First-principles data

Formula & Space group & System & measured & Functional & Result \\
\hline
Sc2IrCo & Fm-3m, no. 225 & - & - & HISS & DOS within ~0.2 eV of EF 0.299 states/eV per atom; spin polarization near EF -15.15 %; maximum local spin moment 1.591 μB \\
BeCuGaS3 & Cm & - & - & SevenNet-0+D3(BJ) (machine-learned potential) & lowest optical-branch frequency at the BZ center (negative for an imaginary mode) 85.15 1/cm \\
AlAu2Cu9 & P-3m1, no. 164 & - & - & r²SCAN & V/N 12.8 A^3/atom \\
Ca4AsSbO & I4mm & +1.6% biaxial strain in the (100) plane & - & r2SCAN+D3(BJ) & V/N 24.4 A^3/atom \\
Ti3InN & Pmmm & - & - & r²SCAN & V/N 15.0 A^3/atom \\
rhombohedral LaAlO3 & - & - & volume 11.05 Å³/atom (diffraction) & MACE-MPA-0 (machine-learned potential) & V/N 11.2 A^3/atom \\
MgGa2GeN4 & I-42m, no. 121 & -1.5% axial strain in the [001] direction & - & BEEF-vdW & lowest optical-branch frequency at the BZ center (negative for an imaginary mode) 195.0 1/cm \\
Be3HgS2Se2 & Fmm2, no. 42 & - & - & r²SCAN & V/N 18.3 A^3/atom \\